At the r2SCAN meta-GGA level, CaAg2Se2 in #164 shows a computed energy gap of 1.03 eV.
According to HSE06 hybrid DFT, ZrHf2O6 in Cm has a computed energy gap of 5.66 eV.
At the OFR2 level, Sc2MoB6 in #191 shows a computed energy gap of 0.00 eV.
According to LC-ωPBE, Ga2SeTe2 in #44 (+3% biaxial (001) strain at constant perpendicular cell length) has a computed energy gap of 6.32 eV. In experiments on unstrained Ga2SeTe2 (defect zincblende with ordered vacancy planes, F-43m), the band gap is 1.22 eV (optical transmission and reflectance).
At the DD-r2SCANH level, Au2SiSe3 in Cmc21 shows a computed energy gap of 2.38 eV.
According to optB88-vdW+SOC, full-Heusler ScCo2Sn (at a pressure of 5 GPa) has a computed energy gap of 0.00 eV.
According to DD-RSH-CAM, wurtzite beryllium sulphide ((0001) in-plane biaxial strain of -1%) has a computed energy gap of 5.08 eV. In experiments on unstrained BeS (F-43m), the band gap is 5.5 eV.
According to GW (G₀W₀@HSE06), beta-gallium(II) sulfide in #194 (applied [1-100]–[0001] shear of +2.4%) has a computed energy gap of 2.95 eV. When unstrained GaS (P63/mmc) is measured, the band gap is 2.5 eV.
According to GW (G₀W₀@HSE06), Na2TiF6 in P-31m has a computed energy gap of 10.32 eV.
At the r2SCAN+D4 level, Cu3Te2 in #164 (at the lattice parameters of Ag3Te2) shows a computed energy gap of 0.00 eV.
According to DFT-LDA, ScAgTe2 in #156 has a computed energy gap of 0.26 eV.
According to HISS, CsKH2S2 in #6 (+2% biaxial (100) strain at constant perpendicular cell length) has a computed energy gap of 4.50 eV.
At the B1WC level, PtSeO4 in #82 shows a computed energy gap of 2.64 eV.
According to PBEsol+DMFT, Ta2V3C2N3 in #156 has a computed energy gap of 0.00 eV.
At the HISS level, Ag2HgSiSe2Te2 in #42 shows a computed energy gap of 0.94 eV.
According to HSE06 hybrid DFT, YInGa in #156 (at the lattice parameters of LaInGa) has a computed energy gap of 0.00 eV.
According to HSE06 hybrid DFT, SrZn2Cl6 in #12 has a computed energy gap of 5.91 eV.
According to HSE06 hybrid DFT, V3Ag in Pm-3n has a computed energy gap of 0.00 eV.
According to DSH, Na6Ga2As3P in #8 has a computed energy gap of 1.83 eV.
At the GW (G₀W₀@r2SCAN) level, platinum monosulfide in #131 shows a computed energy gap of 1.35 eV. In the lab, PtS (P42/mmc) shows an optical gap of 0.8 eV (tetragonal, B17, polycrystal).
According to r2SCAN+D4, Bi2O2Te in I4/mmm (-1.6% biaxial strain in the (110) plane) has a computed energy gap of 0.16 eV.
At the r2SCAN meta-GGA level, Be4Si3CN8 in #5 shows a computed energy gap of 3.98 eV.
At the DFT (PBEsol) level, La4GeP in P4/mmm shows a computed energy gap of 0.00 eV.
At the DFT-LDA level, InZn2Sn in #225 shows a computed energy gap of 0.00 eV.
According to HSE06 hybrid DFT, Zr2CuZn in #123 has a computed energy gap of 0.00 eV.
At the evGW@r2SCAN level, BaTa2As2O11 in #166 shows a computed energy gap of 5.67 eV.
According to r2SCAN meta-GGA, ScGa2AlN4 in P-4m2 (-2% biaxial strain in the (110) plane) has a computed energy gap of 2.72 eV.
According to r2SCAN meta-GGA, B2 CoFe in Pm-3m (-3% biaxial strain in the (111) plane) has a computed energy gap of 0.00 eV. As measured, unstrained CoFe (phase not stated) has a band gap of 0 eV (metallic, no gap).
According to DFT-LDA, Cd4Zn2Se2Te3S in P1 (-1% biaxial strain in the (100) plane) has a computed energy gap of 0.45 eV.
According to DFT-LDA, BaPtCdSn2 in #44 has a computed energy gap of 0.00 eV.
At the PBEsol0 level, Ga5P4Sb in #8 shows a computed energy gap of 2.19 eV.
According to HSE06 hybrid DFT, Sn5GeSi4C2 in #8 ((001) in-plane biaxial strain of -1%) has a computed energy gap of 0.00 eV.